DFT results

PBEsol gives tetragonal Ag2FCl (P4/mmm, tetragonal) (remark: doubtful: the gap is so narrow that the bands may be crossed or inverted) a calculated minimum vertical band gap of 2.173 eV.

rVV10 predicts that tetragonal NaBiS2 (I41/amd, tetragonal) has a calculated minimum vertical band gap of 0.953 eV. Experimentally, NaBiS2 (alloy, Fm-3m) has a band gap of 1.4 eV (nanostructure, optical absorption).